Calculated properties

With DFT (PBE), we obtain for a neutral Be vacancy (VBe) (4-fold site) in hexagonal BaBe3O4 [P-62c] (supercell size: 64 atoms, reference: pure elements) a formation enthalpy of 7.93 eV.

With DFT (PBEsol), we obtain for orthorhombic Ga2AlAs3 [Cmc21] a lowest zone-center optical phonon frequency (negative if imaginary) of 52.54 cm⁻¹.

Calculations on a rhombohedral GST124(10-11) slab [R-3m] (slab thickness = 7.3 Å) with DFT-LDA yield an E_vac − EF of 4.75 eV.

With DFT (PBEsol), we obtain for Zn substituting for Al in Al2Cu [P-3m1] (1 in 18) a substitutional energy of 0.20 eV.

Calculations on the (110) surface of Ta2VC3 [I4/mmm] (8.8 Å film) with DFT (PBE) yield an E_vac − EF of 3.75 eV.

With rev-vdW-DF2, we obtain for rhombohedral SnBiSbS4 [R3m] a length of lattice vector a of 4.009 angstrom, a lattice constant c of 37.84 angstrom, a mass density of 5.463 g/cm^3, a mean NN distance of 2.787 angstrom and an average interlayer spacing of 12.61 angstrom.

With r2SCAN meta-GGA, we obtain for Sn substituting for In (SnIn) in rhombohedral InAlO3 [R32] (with 12.5% tin) a length of lattice vector a of 5.204 angstrom, a lattice constant c of 13.62 angstrom, an average distance from the dopant site to its 6 nearest neighbors of 2.129 angstrom and a volumetric strain based on volume per atom of 0.816 %.

With RPBE, we obtain for the (111) surface of vacancy-ordered double perovskite Cs2SnBr6 [Fm-3m] (18.7 Å film) an ionisation energy of 6.16 eV.

With RPBE, we obtain for a tetragonal BaZnPF(100) slab [P4/nmm] (slab thickness = 6.3 Å) an ionisation energy of 3.62 eV.

As measured, Li2AgSn (Fm-3m) has a = 6.565 Å (diffraction). With DFT (PBE), we obtain for cubic Li2AgSn [Fm-3m] a length of lattice vector a of 6.538 angstrom, a mass density of 5.715 g/cm^3, a mean NN distance of 2.831 angstrom and a minimum atomic pair distance r_min of 2.831 angstrom.

With r2SCAN meta-GGA, we obtain for orthorhombic Ga3PAs2 [Imm2] a calculated bandgap energy of 1.36 eV.

When bulk BN (hexagonal, P63/mmc) is measured, the band gap is 6.5 eV (approximate value). With HSE06 hybrid DFT, we obtain for a w-boron nitride(10-10) slab (slab thickness = 6.6 Å) a calculated bandgap energy of 5.56 eV.

With DFT (PBEsol), we obtain for the (001) surface of TaW2Mo [C2/c] (6.8 Å film) an average DOS within approximately ±0.2 eV of the Fermi level of 0.967 states/eV per atom.

With PET-OMat-S (machine-learned potential), we obtain for Zr substituting for Ti (ZrTi) in rutile (titanium dioxide) (substitution level 1/8) a substitutional energy of -0.99 eV.

Calculations on O substituting for N (site 3 of 3) in HfZr3N4 [Pmmm] (1 in 16) with DFT (PBE) yield a length of lattice vector a of 3.239 angstrom, a cell parameter along the b axis of 4.582 angstrom, a lattice constant c of 6.488 angstrom, an average distance from the dopant site to its 6 nearest neighbors of 2.369 angstrom and a volumetric strain based on volume per atom of 0.114 %.

With PBE+D3(BJ), we obtain for monoclinic Hf3ZrSe4Te4 [Cm] an enthalpy of formation of -1.08 eV atom⁻¹.

Calculations on S substituting for N (SN) (4-fold site) in monoclinic BaSiN2 [P21/c] (substitution level 1/16) with DFT (PBE) yield a length of lattice vector a of 6.537 angstrom, a cell parameter along the b axis of 7.748 angstrom, a lattice constant c of 5.763 angstrom, an average distance from the dopant site to its 2 nearest neighbors of 2.228 angstrom and a volumetric strain based on volume per atom of 4.346 %.

With DFT (PBEsol), we obtain for a tetragonal Zr2N(001) slab [P42/mnm] (slab thickness = 8.2 Å) a surface energy per unit area of 2.46 J/m^2.

With r2SCAN meta-GGA, we obtain for a monoclinic SrCaZn4P4(010) slab [C2/m] (slab thickness = 4.0 Å) an ionisation energy of 4.43 eV.

Measurements on MnPtSb (F-43m) find a = 6.2 Å (C1_b half-Heusler) and a density of 10.38 g/cm³ (C1b, slowly cooled from 850 C, ordered). Calculations on cubic MnPtSb [F-43m] with DFT (PBE) yield a length of lattice vector a of 6.231 angstrom, a mass density of 10.21 g/cm^3, a mean NN distance of 2.698 angstrom and a minimum atomic pair distance r_min of 2.698 angstrom.

With WC, we obtain for a neutral Co vacancy (VCo) (site 4 of 5) in monoclinic Co5Pd [Cm] (palladium-rich, 36 atoms/cell) (remark: doubtful: it includes the strain energy of another functional's geometry) a formation enthalpy of 2.26 eV.

With DFT (PBEsol), we obtain for a monoclinic TiTaAl6(010) slab [C2/m] (slab thickness = 5.7 Å) an average DOS within approximately ±0.2 eV of the Fermi level of 0.734 states/eV per atom.

With vdW-DF-C09, we obtain for the (11-20) surface of nickeline (nickel arsenide) [P63/mmc] (slab thickness = 5.4 Å) an E_vac − EF of 4.78 eV.

With r2SCAN meta-GGA, we obtain for In substituting for Si (InSi) (site 2 of 4) in monoclinic Zr3TiSi4 [Pm] (substitution level 1/16) a substitutional energy of 1.81 eV.